First-principles data

aluminium orthovanadate (Cmcm) by DD-RSH-CAM → calculated electronic band gap 6.46 eV
Li2AgTaTe4 (P2/m) by hybrid DFT (HSE06) → calculated electronic band gap 0.00 eV
TeSe (P3221) by r²SCAN+D4 → calculated electronic band gap 0.76 eV [experiment: Se0.5Te0.5 (alloy, P3121): optical gap = 0.75 eV (approximate, nominal composition, optical absorption)]
Li2Ni9Si3O16 (Cm) by hybrid DFT (HSE06) → calculated electronic band gap 4.16 eV
TiGeWO6 (P1) by r²SCANh → calculated electronic band gap 2.36 eV
Ti2Sn6Ge2O5 (P21) by DFT (r2SCAN) (remark: without spin-orbit coupling) → calculated electronic band gap 0.00 eV
CdTe2 (Pnnm) by hybrid DFT (HSE06) → calculated electronic band gap 0.46 eV [experiment: CdTe2 (Pa-3): band gap = 1.08 eV (film, indirect gap)]
In4Te2S (P21212) by hybrid DFT (HSE06) → calculated electronic band gap 0.77 eV
germanium disulphide (I-42d) by hybrid DFT (HSE06) → calculated electronic band gap 3.79 eV [experiment: GeS2 (phase not stated): band gap = 3.4 eV]
tetraphosphorus hexasulfide (P21/c) by hybrid DFT (HSE06) → calculated electronic band gap 3.01 eV
ordered TlAgHg0.5Zn1.5As2Se6 (P1) by hybrid DFT (HSE06) → calculated electronic band gap 2.04 eV
Sr6CoAl2Ta3O18 (Immm) by hybrid DFT (HSE06) → calculated electronic band gap 4.21 eV
monoclinic diarsenic tritelluride by hybrid DFT (HSE06) → calculated electronic band gap 0.64 eV [experiment: band gap = 1.0 eV (monoclinic, 0 K)]
dilithium cyanamide (I4/mmm) by hybrid DFT (HSE06) → calculated electronic band gap 4.89 eV
Ca4GeSe5 (I4) by hybrid DFT (HSE06) → calculated electronic band gap 2.79 eV
CuPt2O4 (I41/a) by r²SCAN+U → calculated electronic band gap 0.00 eV